{"compound": "altaite (lead(II) telluride)", "system": "(110) facet, 4.6 Å thin film", "method": "HSE06", "VBM depth below vacuum [eV]": 4.98, "measured": "PbTe (Fm-3m): ionisation energy = 5 eV (photoemission threshold)"}
{"compound": "N3 Nb1 Ta2", "space_group": "Amm2", "system": "(010) facet, 5.9 Å thin film", "method": "MACE-MPA-0 (machine-learned potential)", "surface energy σ [J/m^2]": 2.54}
{"compound": "Hf1 S1 Se1", "space_group": "Cm", "system": "sheet, layer number N = 1", "method": "PBE+D3(BJ)", "EA [eV]": 5.01}
{"compound": "boron nitride", "space_group": "P6̄m2", "system": "sheet, layer number N = 1", "method": "PBEsol", "computed energy gap [eV]": 4.55, "measured": "BN (P-6m2): optical gap = 5.83 eV (film, 1 layer, UV-vis absorption)"}
{"compound": "Bi1 Sb1 Te3", "space_group": "R3m", "system": "sheet, 2-layer stack", "method": "PBE+D3(BJ)", "computed min. direct gap [eV]": 0.482}
{"compound": "Al5 Ga1 In6 S6 Se6", "space_group": "P31m", "method": "PET-OMat-S+D3(BJ) (machine-learned potential)", "bulk modulus B [GPa]": 32}
{"compound": "PbCdTe2", "space_group": "R-3m", "method": "PET-OMat-S (machine-learned potential)", "atomic volume [A^3/atom]": 32.0}
{"compound": "Cd1 Hg1 Mg1 Te4 Zn1", "space_group": "I4̄", "method": "PBE+D3(BJ)", "atomic volume [A^3/atom]": 33.0}
{"compound": "C2 Ta1 Ti1", "space_group": "R3̄m", "system": "S_C defect, 12.5% S substitution", "method": "PBE", "N(E) within ~0.4 eV of EF [states/eV per atom]": 0.293}
{"compound": "chalcopyrite copper gallium selenide", "system": "(110) facet, 9.9 Å thin film", "method": "PBEsol", "average nearest-neighbor distance [Å]": 2.371, "slab thickness d between the centres of the outermost atoms [Å]": 8.700, "minimum distance between any two atoms [Å]": 2.310}
{"compound": "H1 Li4 P1", "space_group": "I4₁/a", "method": "r2SCAN", "atomic volume [A^3/atom]": 14.2}
{"compound": "hexagonal molybdenum phosphide", "system": "S_P defect, 12.5% S substitution", "method": "LDA", "N(E) within ~0.4 eV of EF [states/eV per atom]": 0.362}
{"compound": "TiZrO4", "space_group": "P21/c", "method": "HSE06", "computed energy gap [eV]": 3.67, "measured": "TiZrO4 (alloy, Pbcn): band gap = 3.65 eV (diffuse reflectance at room temperature)"}
{"compound": "Ni1 Si4 Ti1", "space_group": "R3̄m", "system": "(112̄0) facet, 7.3 Å thin film", "method": "PBEsol", "surface energy σ [J/m^2]": 1.64}
{"compound": "Ge1 Ni1 Pt1 Si1", "space_group": "P4mm", "method": "PET-OMat-S (machine-learned potential)", "remark": "without LO-TO splitting", "highest Γ-point phonon frequency [cm⁻¹]": 289}
{"compound": "SnSiS4", "space_group": "P-4m2", "method": "rVV10", "computed maximum gap around the Fermi energy [eV]": 0.976, "computed HOMO-LUMO gap [eV]": 0.976}
{"compound": "molybdenum sulfide selenide", "space_group": "C2/m", "system": "sheet, layer number N = 1", "method": "PBE+D3(BJ)", "directionally averaged hole effective mass (harmonic mean) [m₀]": 0.628}
{"compound": "C1 Hf1 N2 Ti2", "space_group": "Imm2", "method": "PET-OMAD-S (machine-learned potential)", "formation enthalpy [eV/atom]": -1.65}
{"compound": "Al4 As3 Sb1", "space_group": "P4̄3m", "method": "revPBE+D3(BJ)", "remark": "doubtful: it includes the strain energy of another functional's geometry", "energy relative to the composition-weighted average of AlSb and AlAs in their F4̄3m forms [meV/atom]": 26.02}
{"compound": "H4 Li4 Rh1", "space_group": "I4/m", "system": "(001) facet, 8.1 Å thin film", "method": "LDA", "surface energy σ [J/m^2]": 0.91}
{"compound": "Ag1 Cu1 In4", "space_group": "I422", "system": "V_Ag× defect, 24-atom simulation cell, with respect to the elemental phases", "method": "PBEsol", "defect formation enthalpy ΔHf [eV]": 0.39}
{"compound": "Ge1 Si2 Sn1", "space_group": "Cm", "method": "PBEsol", "N(E) within ~0.2 eV of EF [states/eV per atom]": 0.341, "mean Fermi speed [10⁵ m/s]": 9.117}
{"compound": "Co2 Ir1 Ni1", "space_group": "Pmmm", "system": "(110) facet, 4.2 Å thin film", "method": "PBE", "remark": "not the ground state", "magnetic moment [μB/atom]": 1.21}
{"compound": "Al3 As2 Ga5 N3 Sb3", "space_group": "P3m1", "method": "SevenNet-0 (machine-learned potential)", "formation enthalpy [eV/atom]": -0.11}